Computed values

| crystal | symmetry | case | theory | remark | result | expt. |
|---|---|---|---|---|---|---|
| sodium yttrium oxide (NaYO2) | C2/c, no. 15 | neutral Na vacancy (V_Na) (site 2 of 2), supercell size: 32 atoms | hybrid DFT (HSE06) | - | calculated widest gap near the Fermi level 5.290 eV; calculated gap between filled and empty levels 0.297 eV; net spin moment of the cell 1 μB; largest spin moment on one atom 0.372 μB | - |
| Ga2TeS | - | neutral Ga vacancy (V_Ga) (next to 1 Ga, 2 S and 1 Te) in a sheet, supercell size: 32 atoms | DFT-PBEsol | doubtful | work function 5.55 eV | - |
| LaNiAu2 | Cmcm, no. 63 | - | PET-OMat-S (machine-learned potential) | - | bulk modulus 100 GPa | - |
| (11-20)-oriented CaAl2Si2-type BaMg2As2 surface | - | 11.2 Å thin film | r²SCAN+rVV10 | - | ionization potential 4.12 eV | - |
| Zr4WZn3 | P4/mmm | (110) surface, 4.7 Å film | DFT (r2SCAN) | - | mean distance to the nearest neighbour 2.765 Å; distance between the film's outermost nuclei 3.046 Å; shortest distance between two atoms 2.693 Å | - |
| (11-20)-oriented Y3PtZn2 surface | P-3m1, no. 164 | 9.8 Å thin film | hybrid DFT (HSE06) | - | work function 3.53 eV | - |
| Na2H4NiSe2O10 | P-1, no. 2 | - | hybrid DFT (HSE06) | - | lattice constant a 5.527 Å; lattice constant b 5.967 Å; lattice constant c 7.245 Å | a = 5.912, b = 7.182, c = 5.511 Å (structure determination, on the paper's own axes) |
| InGaAlSb3 | P3m1, no. 156 | - | hybrid DFT (HSE06) | - | calculated widest gap near the Fermi level 0.559 eV; calculated gap between filled and empty levels 0.559 eV | - |
| V3CrMn | C2/c, no. 15 | Re atom occupying a Mn lattice site (Re_Mn), 1 out of 6 | WC | doubtful: it includes the strain energy of another functional's geometry | substitution energy -0.09 eV | - |
| Sc4Ni2ZnGa | R-3m | (10-10) surface, 3.9 Å film | HSEsol | doubtful: it includes the strain energy of another functional's geometry | surface energy 1.57 J/m² | - |
| HfTi2TaN4 | P3m1 | Zr substituting for Ta (site 1 of 2), 25% Zr | MS1 | - | density of states within about 0.4 eV of the Fermi level 0.346 states/eV per atom | - |
| CsGeBiBr6 | P312 | (11-20) surface, 7.3 Å film | WC | - | calculated smallest direct gap 2.675 eV | - |